First-principles data

DFT-r2SCAN gives a (401)-oriented surface of ThTa2O7 [C2/m, No. 12] a surface formation energy of 0.96 J/m^2.
DFT-r2SCAN predicts that Hf4Co2Cd5 [P2/m, No. 10] has a magnetic moment per atom of 0.00 μB/atom.
DFT (LDA) predicts that InHf4N3 [P6_3/mmc, No. 194] has a formation energy from the elements of -1.69 eV atom⁻¹.
r2SCAN+rVV10 predicts that Ho4Zr3O12 [P-1, No. 2] has a formation energy from the elements of -3.94 eV atom⁻¹.
DFT-r2SCAN gives a (21-31)-oriented surface of Ta6Nb [R-3, No. 148] (remark: on (21−31), next to Nb and Ta) a dissociation barrier of adsorbed NH3 (r2SCAN) of 0.58 eV, an EFS(NH3 dissociation, adjacent fragments, r²SCAN) of -2.53 eV and a TS energy for NH3 bond scission calculated with the r2SCAN meta-GGA of -0.412 eV.
r2SCAN+rVV10 predicts that AgHg2InTe4 [I-42m, No. 121] has an elastic shear modulus of 13 GPa and a Young's modulus of elasticity of 36 GPa.
DFT-r2SCAN predicts that NaMgAs [P4/nmm] has a V/N of 22.9 A^3/atom. When NaMgAs (P4/nmm) is measured, the volume is 23.18 Å³/atom (diffraction).
r2SCAN+U gives Sr2FeUO6 [P2_1/c, No. 14] a computed lowest direct bandgap of 0.90 eV.
DFT-r2SCAN gives a (11-3)-oriented surface of Tm2MgTiO6 [P2_1/c, No. 14] a surface formation energy of 1.49 J/m^2.
r2SCAN+rVV10 gives Ag2CdSiSeS3 [Pmn21] an elastic shear modulus of 15 GPa and a Young's modulus of elasticity of 42 GPa.
DFT-r2SCAN predicts that La2Bi2Ti3O12 [Pc, No. 7] has an elastic shear modulus of 65 GPa and a Young's modulus of elasticity of 161 GPa.
r2SCAN+rVV10 gives Zr2PS2 [R-3m, No. 166] an elastic shear modulus of 32 GPa and a Young's modulus of elasticity of 79 GPa.
r2SCAN+rVV10 predicts that Cd5Te4S [Imm2, No. 44] has an elastic shear modulus of 14 GPa and a Young's modulus of elasticity of 38 GPa.
DFT-r2SCAN predicts that KBaIr [P4/nmm] has a formation energy from the elements of 0.36 eV atom⁻¹.
r2SCAN, against HSE06's band edges predicts that interstitial F in Ba2ZnO3 [C2/c] has a donor level below the CBM of 3.22 eV, an acceptor energy level EA measured from the top of the valence band of 1.19 eV and a deepest defect energy level (above the VBM or below the CBM, whichever is closer) of 1.19 eV.
DFT-r2SCAN predicts that the (110) surface of Mn2Co3Ga [Cmmm] has a surface formation energy of 2.23 J/m^2.
DFT-r2SCAN predicts that Sc2Mg2Ni [I4/mmm, No. 139] has a magnetic moment per atom of 0.00 μB/atom.
DFT-r2SCAN gives the (11-2) surface of HfTeO5 [C2/c] a r2SCAN E_ads(H2, molecular) of -0.20 eV.
the study of doping limits (r2SCAN, against HSE06's band edges) predicts that rock salt magnesium selenide has an n-type doping limit below the CBM of -0.29 eV and a lowest Fermi level attainable by p-type doping, referenced to the VBM of -0.08 eV.
the study of a defect (r2SCAN, along one configuration coordinate) predicts that Sc_{Si} in willemite (zinc silicate) has a full width at half maximum of the defect emission at 300 K of 0.64 eV and a total Huang-Rhys (HR) factor of the defect centre of 17.1.
DFT-r2SCAN gives Ti3Co2Ga3 [P4/mmm, No. 123] a largest local moment of 1.08 Bohr magnetons, a μ_0M_s of 0.00 T, an absolute value of the spin polarization at EF of 0.00 % and an energy of the lowest non-ferromagnetic order relative to the ferromagnetic state of -28 meV per magnetic atom.
DFT-HSE06 predicts that two-layer pseudowollastonite (calcium metasilicate) [C2/c, No. 15] has a computed energy gap of 6.54 eV.
DD-RSH-CAM with spin-orbit coupling gives AgIn3As2S2 [P-4m2, No. 115] a computed DD-RSH-CAM minimum direct gap minus fundamental gap of 0.00 eV.
DFT-r2SCAN gives Ir7VN16 [P1] a V/N of 9.1 A^3/atom.